Calculated properties

SnSi3 (P-4m2), +3% uniaxial strain along [100] by revM11 → calculated band gap 4.41 eV
HfTiCAs (P-6m2) by hybrid DFT (HSE06) → formation energy -1.04 eV per atom
NbWTi2Si4 (Pmm2) by HISS → density of states within about 0.2 eV of the Fermi level 0.365 states/eV per atom
NbTi3CN3 (R3m) by DFT-PBEsol → bulk modulus 299 GPa
InCa2O3F (P4/nmm) by DFT-PBEsol → volume 14.4 Å³ per atom
SnPd5 (C2/m), biaxial ε∥ = -3%, (010) plane by HSE12s → density of states within about 0.2 eV of the Fermi level 0.345 states/eV per atom, energy relative to the unstrained cell 15.39 meV/atom, mean in-plane stress, positive in tension -6.158 GPa
YCsS2 (P63/mmc) by HISS → calculated band gap 3.61 eV
InGa6P7 (R3m), +2% biaxial strain in the (0001) plane by r2SCAN+rVV10 → energy relative to the unstrained cell 9.733 meV/atom, mean in-plane stress, positive in tension 3.620 GPa
KSbSe2 (R-3m) by DFT-PBEsol → volume 28.5 Å³ per atom [lab value: KSbSe2 (P-1): volume = 30.48 Å³/atom (diffraction)]
Gd3MgO (R-3m) by DFT (r2SCAN) → density of states within about 0.4 eV of the Fermi level 0.770 states/eV per atom, largest spin moment on one atom 7.133 μB
B20 RuGe (P213), -3% uniaxial deformation along [001] by WC (remark: without LO-TO splitting) → highest zone-center phonon frequency 307 cm⁻¹
LiSO3F (C2/m), biaxial ε∥ = -1.5%, (001) plane by CHGNet 0.3.0+D3(BJ) (machine-learned potential) (remark: without LO-TO splitting) → highest zone-center phonon frequency 1252 cm⁻¹
RbO2Cl (Cmcm) by r2SCAN+D4 (remark: without LO-TO splitting) → highest zone-center phonon frequency 831 cm⁻¹
Sr2TlKBr6 (R3) by hybrid DFT (HSE06) → density 3.760 g/cm³, mean distance to the nearest neighbour 3.100 Å, lattice constant a 8.118 Å, lattice constant c 20.85 Å, mean distance from the Sr site to its 6 nearest neighbours 3.059 Å
Zn7Se6Te (Imm2) by DFT-PBEsol → mean electron effective mass 0.09 electron masses
ordered Cd0.25Hg0.25Zn0.5S (R3m), -3% uniaxial deformation along [11-20] by DFT (r2SCAN) → volume 22.2 Å³ per atom
MnMo2W (F-43m) by DFT-PBEsol → elastic constant C44 115.8 GPa, Poisson's ratio (Hill average) 0.314, longitudinal speed of sound in a polycrystal 6.010 km/s, transverse speed of sound in a polycrystal 3.130 km/s, elastic Debye temperature 430.4 K
GaAl2MoSc2 (C2/m), sheared by +1.8% between the [010] and [100] axes by DFT-PBEsol → lowest optical phonon at the zone centre (negative if imaginary) 124.2 cm⁻¹
L12 Pt3Cr (Pm-3m), biaxial ε∥ = -1.5%, (001) plane by BEEF-vdW → lowest optical phonon at the zone centre (negative if imaginary) 109.6 cm⁻¹
Cs2PbSe2O8 (R-3m) by EV93 → hole mass (harmonic mean over directions) 2.918 m_e
Zn2Sr (Imma), lattice fixed to that of SrAl2 by DFT (r2SCAN) → density of states within about 0.4 eV of the Fermi level 0.620 states/eV per atom, resistivity times mean free path, ρλ (mean over directions) 21.08 10⁻¹⁶ Ω m²
Sc3Zn2Ga (P-3m1) by BEEF-vdW → calculated band gap 0.00 eV
Sr2CoZnO2Se2 (P3m1) by DFT-PBEsol (remark: not the ground state) → formation energy -1.63 eV per atom
NiSrBr6 (R-3m) by DFT (r2SCAN) → volume 30.5 Å³ per atom